Computed values

* CaInAl [#189]: rSCAN (remark: doubtful: it includes the strain energy of another functional's geometry) enthalpy of formation -0.4 eV atom⁻¹
* VFeCoGe [#216]: RPA@PBEsol (remark: doubtful: it includes the strain energy of another functional's geometry) enthalpy of formation -0.2 eV atom⁻¹
* V3Si [#123]: PBEsol enthalpy of formation -0.4 eV atom⁻¹ [measured: V3Si (Pm-3n): formation enthalpy -185.6 kJ/mol (powder, calorimetry)]
* LiTiRhPb [F-43m]: rMS-RPBEl enthalpy of formation -0.5 eV atom⁻¹
* Al2C [#164]: HSE06 enthalpy of formation -0.1 eV atom⁻¹
* CsBrF2 [#166]: r²SCAN enthalpy of formation -1.9 eV atom⁻¹
* Sb3AsO2S4 [#8]: HSE06+D3(BJ) (remark: doubtful: it relaxed to a cell whose proportions differ from the given one's by over 8%) enthalpy of formation -0.5 eV atom⁻¹
* SrSiAsP [I212121]: LDA (remark: doubtful: it includes the strain energy of another functional's geometry) enthalpy of formation -0.7 eV atom⁻¹
* LiGaH [#166]: r²SCAN enthalpy of formation -0.3 eV atom⁻¹
* YTi2 [#166]: PBEsol enthalpy of formation 0.3 eV atom⁻¹
* NbO2F [#9]: SevenNet-0+D3(BJ) (machine-learned potential) enthalpy of formation -2.7 eV atom⁻¹
* Rb2KTlI4 [#10]: rVV10 (remark: doubtful: it includes the strain energy of another functional's geometry) enthalpy of formation -1.6 eV atom⁻¹
* ZrWGeS6 [#156]: rVV10 enthalpy of formation -0.8 eV atom⁻¹
* TaPt [P4/mmm]: PBEsol+SOC enthalpy of formation -0.6 eV atom⁻¹
* CaPdAs2O6 [R3]: MACE-MPA-0 (machine-learned potential) enthalpy of formation -1.4 eV atom⁻¹
* Hg2SbI2 [#2]: rVV10 enthalpy of formation -0.4 eV atom⁻¹
* CaZnSi [#12]: optB88-vdW (remark: doubtful: it includes the strain energy of another functional's geometry) enthalpy of formation -0.4 eV atom⁻¹
* ordered InP0.25As0.25Sb0.5 [#82]: PET-MAD-S 1.6 (machine-learned potential) enthalpy of formation -0.3 eV atom⁻¹
* ordered PbSe0.75S1.25 [#8]: PBEsol enthalpy of formation 0.0 eV atom⁻¹
* SrPdO3 [P6322]: r²SCAN+D3(BJ) enthalpy of formation -1.6 eV atom⁻¹
* ordered Ta0.25Nb0.75W0.5Mo0.5 [#107]: r²SCAN enthalpy of formation -0.1 eV atom⁻¹
* MoVFeAl [#99]: RPA@PBEsol (remark: doubtful: it includes the strain energy of another functional's geometry) enthalpy of formation -0.1 eV atom⁻¹
* Sc2ZrZn [#99]: PBEsol enthalpy of formation -0.1 eV atom⁻¹
* Y2Sc3In2N7 [#160]: PET-OMat-S (machine-learned potential) enthalpy of formation -1.2 eV atom⁻¹